Calculated properties

1. ZrSnS3 in Pnma: optB86b-vdW E_form -1.21 eV atom⁻¹
2. C6CrO6 in Pnma, No. 62: optB86b-vdW E_form -0.79 eV atom⁻¹
3. rock-salt OU: RPBE E_form -2.09 eV atom⁻¹
4. PrPt in Pnma, No. 62: HSE06 hybrid DFT E_form -1.22 eV atom⁻¹ [experiment: PrPt (Cmcm): formation enthalpy -206.9 kJ/mol (298 K, high temperature calorimetry)]
5. FeB-type YPt in Pnma: DFT (PBEsol) E_form -1.23 eV atom⁻¹ [experiment: formation enthalpy -208 kJ/mol (powder, direct synthesis calorimetry at 1473 K)]
6. BaFeO10Si4 in P4/ncc, No. 130: B3LYP E_form -2.95 eV atom⁻¹
7. sulvanite-type Cu3NbS4: DFT (PBE) E_form -0.62 eV atom⁻¹
8. B4Nd in P4/mbm, No. 127: DFT (PBE) E_form -0.56 eV atom⁻¹ [experiment: formation enthalpy -266 kJ/mol (give or take 0.016, at 298 K)]
9. Cl2Hg in Pnma, No. 62: r2SCAN+rVV10 E_form -0.84 eV atom⁻¹ [experiment: formation enthalpy -224.3 kJ/mol, or -0.7749 eV/atom (orthorhombic)]
10. Cl5KPb2 in P2_1/c, No. 14: vdW-DF3-opt2 (remark: it relaxed far from the starting structure) E_form -1.57 eV atom⁻¹
11. InPd in Pm-3m, No. 221: r2SCAN0 E_form -0.76 eV atom⁻¹ [experiment: formation enthalpy -122.8 kJ/mol (powder, 320 K, liquid-tin solution calorimetry)]
12. Cu2Y in Imma, No. 74: DFT-LDA E_form -0.26 eV atom⁻¹
13. K2PdSe10 in Pbam, No. 55: HSEsol E_form -0.46 eV atom⁻¹
14. Rh2Si in Pnma, No. 62: rVV10 E_form -0.62 eV atom⁻¹
15. half-Heusler ErPdSb: DFT (PBE) E_form -1.11 eV atom⁻¹
16. Ba8S15Sn4 in Pca2_1, No. 29: r2SCAN+D4 E_form -1.74 eV atom⁻¹
17. O6RbScSe2 in P6_3mc, No. 186: PBE0 E_form -1.81 eV atom⁻¹
18. α-BeCl2: PET-OMat (a learned potential that was trained on PBE), at its own relaxed structure and not DFT's E_form -1.44 eV atom⁻¹ [experiment: formation enthalpy -1.696 eV/atom (orthorhombic, 298 K)]
19. AuI in P4_2/ncm, No. 138: r2SCAN meta-GGA E_form -0.09 eV atom⁻¹ [experiment: formation enthalpy 0 eV/atom (298 K)]
20. AlClO in Pmmn, No. 59: DFT-LDA E_form -2.69 eV atom⁻¹ [experiment: formation enthalpy -2.746 eV/atom (powder, 298 K, solution calorimetry)]
21. Cs2Ge3MgSe8 in P2_12_12_1, No. 19: LAK E_form -0.83 eV atom⁻¹
22. CdI2-type MgI2 in P-3m1: revTPSS (remark: it relaxed far from the starting structure) E_form -1.14 eV atom⁻¹ [experiment: formation enthalpy -364.1 kJ/mol (quoted from a thermochemical compilation)]
23. Br2LaS2Sb in P2_1/c, No. 14: r2SCAN, corrected for spin-orbit coupling E_form -1.52 eV atom⁻¹
24. full-Heusler Co2FeSi: vdW-DF-cx E_form -0.37 eV atom⁻¹ [experiment: formation enthalpy -154 kJ/mol (powder, 298 K, high-temperature direct synthesis calorimetry)]